Calculated properties

Formula & Symmetry & Case & Theory & Remark & Result & experiment \\
\hline
TiSiO$_4$ & #109 & at 6 GPa & DFT-PBE & - & calculated band-gap energy 1.6 eV & - \\
ordered GaTe$_{0.5}$Se$_{0.5}$ & #187 & -2% axial strain in the [1-100] direction & PBE+D3(BJ) & - & average volume per atom 27 A^3/atom & - \\
Y$_4$GaSb & #166 & - & DFT-PBEsol & - & density of states within about 0.2 eV of the Fermi energy 0.950 states/eV per atom & - \\
VSeTe & - & 2D sheet, +1% uniaxial strain along the shortest lattice vector & r²SCAN+rVV10 & - & ionization potential (IP) 5.6 eV & - \\
TiW$_3$Co$_8$ & #115 & - & DFT-PBEsol & - & density of states within about 0.4 eV of the Fermi energy 1.531 states/eV per atom; spin polarisation in the vicinity of the Fermi level -10.16 %; largest local spin magnetic moment μ$_{spin}$ 0.367 μB & - \\
LiNbS$_3$ & #167 & - & DFT-PBE & - & formation energy from the elements -0.9 eV/atom & - \\
In$_3$AsSb$_2$ & #119 & +0.75% biaxial strain parallel to (001) & PET-MAD-S 1.6 (machine-learned potential) & - & elastic strain energy 0.703 meV atom⁻¹; mean in-plane stress (negative in compression) 0.461 GPa & - \\
Sn$_2$Ge$_6$Se$_5$Te$_3$ & #6 & - & DFT (LDA) & doubtful & electron effective mass 0.28 m₀ & - \\
Ge$_2$Sb$_2$Se$_2$Te$_3$ & #8 & +1% axial strain in the [100] direction & DFT-r2SCAN & - & elastic strain energy 0.316 meV atom⁻¹; uniaxial tensile stress (negative in compression) 0.396 GPa & - \\
BaNCOCl & #11 & - & DFT-PBE & - & bulk modulus K 29 GPa & - \\
NbOBrI & - & sheet, -1.5% biaxial strain in its plane & DFT-PBE & - & elastic strain energy 4.395 meV atom⁻¹; avg. in-plane σ$_{2D}$ (tension > 0) -1.274 N/m & - \\
InGa$_2$Sb$_3$ & #119 & - & DFT-r2SCAN & - & lattice constant a 4.442 Å; unit cell dimension c 18.80 Å; theoretical density 5.546 g/cm³; mean nearest-neighbour distance 2.697 Å; shortest Ga–neighbor distance in the first coordination shell 2.674 Å; longest Ga bond length in the first coordination shell 2.679 Å & - \\
Fe$_8$Co$_7$Ni & #123 & +1% biaxial strain parallel to (001) & EAM (force field) & - & elastic strain energy 0.869 meV atom⁻¹; mean in-plane stress (negative in compression) 1.243 GPa & - \\
RuNiGe2 & P21 & +1.5% biaxial strain in the (010) plane & AM05 & doubtful & density of states within about 0.2 eV of the Fermi energy 0.225 states/eV per atom & - \\
MgZnSiO$_4$ & #74 & -2.4% axial strain in the [010] direction & DFT-r2SCAN & - & lattice constant a 5.720 Å; b-axis length 5.636 Å; unit cell dimension c 8.175 Å; theoretical density 4.581 g/cm³; mean nearest-neighbour distance 1.773 Å; shortest Mg–neighbor distance in the first coordination shell 2.057 Å & - \\
hcp Cu & - & - & SCAN & - & density of states within about 0.2 eV of the Fermi energy 0.309 states/eV per atom; mean magnitude of the group velocity on the Fermi surface 10.53 10⁵ m/s & - \\
VN & Fm-3m & at 9 GPa & GFN1-xTB (tight binding) & - & bulk modulus K 184 GPa & VN (B1, Fm-3m): bulk modulus = 268 GPa (film on MgO substrate) \\
LiLaPCl & #160 & - & PBE+D3(BJ) & - & average volume per atom 24 A^3/atom & - \\
fluorite-type SrF$_2$ & - & +2% biaxial (110) strain at constant perpendicular cell length & PET-OMat-S (machine-learned potential) & - & lowest ω$_{opt}$(Γ) (< 0 if imaginary) 171.9 cm⁻¹ & - \\
γ-InSe & - & - & PBE+D3(BJ) & - & bulk modulus K 27 GPa & bulk modulus = 24 GPa (3-layer polytype, single crystal, single-crystal X-ray diffraction under pressure) \\
PNbAs$_2$I$_2$ & #44 & - & PET-OMAD-S (machine-learned potential) & - & formation energy from the elements -0.1 eV/atom & - \\
ordered W$_{0.25}$Mo$_{0.75}$Te$_2$ & #6 & -2% biaxial strain parallel to (001) & PBE+D3(BJ) & - & longest W bond length in the first coordination shell 2.811 Å; out-of-plane strain ε$_⊥$ for the (001) orientation 3.156 % & - \\
Sr$_2$HfTiO$_6$ & #25 & +1% axial strain in the [010] direction & DFT-PBEsol & doubtful & hole eff. mass (directional harmonic avg.) 1.341 m₀ & - \\
ordered Ge$_{0.375}$Si$_{0.625}$ & #6 & -2.4% axial strain along [100] at fixed cross-section & DFT-PBE & - & elastic strain energy 6.381 meV atom⁻¹; uniaxial tensile stress (negative in compression) -3.972 GPa & - \\
Zr2Nb4C3N3 & P3m1 & - & MACE-MPA-0 (machine-learned potential) & without LO-TO splitting & top zone-centre optical mode 628 cm⁻¹ & - \\
ordered Cd$_{0.5}$Hg$_{0.5}$Te & #26 & +1.2% axial strain in the [100] direction & Stillinger-Weber (force field) & - & elastic strain energy 0.706 meV atom⁻¹; uniaxial tensile stress (negative in compression) 0.533 GPa & - \\
PtS & P42/mmc & +1.5% biaxial strain in the (001) plane & PET-MAD-S 1.6 (machine-learned potential) & - & lowest ω$_{opt}$(Γ) (< 0 if imaginary) 106.5 cm⁻¹ & - \\
NaCa2LaTi4O12 & P-42m & - & DFT-PBE & - & average volume per atom 12 A^3/atom & - \\
stishovite (SiO$_2$) & #136 & - & DFT (LDA) & - & electron effective mass 0.46 m₀ & SiO2 (amorphous): electron mass = 0.5 m_e (film, tunnelling effective mass, thermally grown thin oxide, Fowler-Nordheim tunnelling) \\
fluorite MgF$_2$ & #225 & -2% axial strain in the [110] direction & GW (G₀W₀@PBE) & - & calculated band-gap energy 10.1 eV & unstrained MgF2 (P42/mnm): band gap = 12.4 eV (reflectance) \\
Hf$_2$CoPt$_3$Si$_4$ & #115 & +3% biaxial strain parallel to (001) & MACE-MPA-0 (machine-learned potential) & - & elastic strain energy 16.09 meV atom⁻¹; mean in-plane stress (negative in compression) 5.202 GPa & - \\
CuPt-ordered InGaP2 & R3m & +2% biaxial strain in the (0001) plane & DFT-PBE & - & average volume per atom 24 A^3/atom & - \\